- PNO2F6 [C2/m], at 3 gigapascals: rVV10 min. optical phonon freq. at Γ (imag. as negative) 50.59 1/cm
- Ba5Ta4O15 [P-3m1], biaxial ε∥ = +2%, (0001) plane: DFT-PBEsol calculated bandgap 2.96 eV; vs experimental value: unstrained Ba5Ta4O15 (P-3m1): band gap 4.5 eV (powder, diffuse reflectance)
- Co4Ni5 [I4/mmm]: LDA+SOC mean density of states in a window of roughly ±0.2 eV centred on EF 1.063 states/eV per atom, maximum atom-resolved spin moment 1.577 Bohr magnetons, largest magnitude of the atomic orbital moment μL 0.066 Bohr magnetons
- ordered In0.5Al0.5Bi [I-42d]: hybrid DFT (HSE06) formation enthalpy -0.05 eV per atom